- CuNi3 (Pm-3m), (111) surface, 4.0 Å film: PBE work function φ 4.96 eV
- IrO2, thin (100)-oriented layer, about 11 Å thick: r2SCAN+SOC work function φ 6.18 eV
- Fe2Ni3, (100) film, about 7 Å thick ({211} on the underlying cubic axes), with Pd for the outermost Ni: PBE work function φ 4.47 eV
- YRu2Si2 (I4/mmm), (100) surface, 6.2 Å film: PBEsol work function φ 4.44 eV
- B20 NiSi(001) slab (P213), 11.2 Å film: LDA work function φ 4.94 eV; vs observed: NiSi (Pnma): work function = 4.82 eV
- MgPb, (100) film, about 11 Å thick (on the ordered crystal's own axes), with Zn for the outermost Mg: PBEsol work function φ 4.08 eV
- NbV, (100) film, about 8 Å thick, with Ta for the outermost V: LDA (remark: doubtful) work function φ 4.17 eV
- PtPdGeSi(010) slab (P21/m), 3.6 Å film: r²SCAN work function φ 4.84 eV
- MoSiC2 (R3m), (11-20) surface, 4.7 Å film: PBE work function φ 4.64 eV
- Ta2VC3, thin (001)-oriented layer, about 14 Å thick ({110} on the underlying cubic axes), with Hf for the outermost Ta: optB88-vdW work function φ 3.74 eV
- L10 FePt(110) slab (P4/mmm), 9.5 Å film: PBE work function φ 4.87 eV
- CSi7(11-20) slab (P3m1), 5.4 Å film: WC (remark: doubtful) work function φ 4.82 eV
- BaSrBi(010) slab (Imm2), 8.0 Å film: PBE work function φ 2.73 eV
- D023 ZrAl3(100) slab (I4/mmm), 4.0 Å film: PBEsol work function φ 4.03 eV; vs observed: ZrAl3 (phase not stated): work function = 3.31 eV (1400 K, approximate)
- AuO2, thin (001)-oriented layer, about 7 Å thick, with Sb for the outermost Au: PBEsol (remark: doubtful) work function φ 6.01 eV
- CaFe2PAs(100) slab (I4mm), 3.9 Å film: PBEsol work function φ 4.01 eV
- RuIr (C2/m), (100) surface, 17.5 Å film: PBEsol work function φ 5.37 eV
- V2CN(110) slab (P4/mmm), 6.2 Å film: PBE work function φ 3.96 eV
- HfSnS2Se2 (Pm), 2D sheet, 2 layers: PBE+D3(BJ) (remark: doubtful) work function φ 5.81 eV
- MoFe2B4 (Immm), (001) surface, 6.3 Å film: LDA work function φ 4.75 eV
- Zr2SSe2Te, 2D sheet: PBEsol work function φ 5.06 eV
- InGa2PSb2(100) slab (I-4m2), 6.4 Å film: HSE06 (remark: doubtful) work function φ 4.69 eV
- HfSeTe (P3m1), 2D sheet, 4 layers: PBE+D3(BJ) (remark: doubtful) work function φ 4.86 eV
- alpha-NiS(11-20) slab (P63/mmc), 5.1 Å film: LDA work function φ 5.36 eV
- PbSi5(11-20) slab (P3m1), 6.0 Å film: LDA work function φ 4.73 eV
- Mo(110) slab, 15.5 Å film: r2SCAN+D3(BJ)-ATM work function φ 4.58 eV; vs observed: work function = 4.95 eV ((110) face)
- LaNi2Si(11-20) slab (R-3m), 4.0 Å film: PBE work function φ 3.64 eV
- NaCl-type YSb(001) slab, 12.4 Å film: PBE work function φ 4.09 eV
- MnPd4Zn(010) slab (P21/m), 6.2 Å film: LDA (remark: not the ground state) work function φ 4.82 eV
- L12 Pd3Sn(111) slab (Pm-3m), 9.2 Å film: PBE work function φ 4.77 eV
- L10 NiCu(110) slab, 14.0 Å film: PBEsol work function φ 4.98 eV
- Sn2SbBr(11-20) slab (P-6m2), 8.5 Å film: HSE06 work function φ 4.30 eV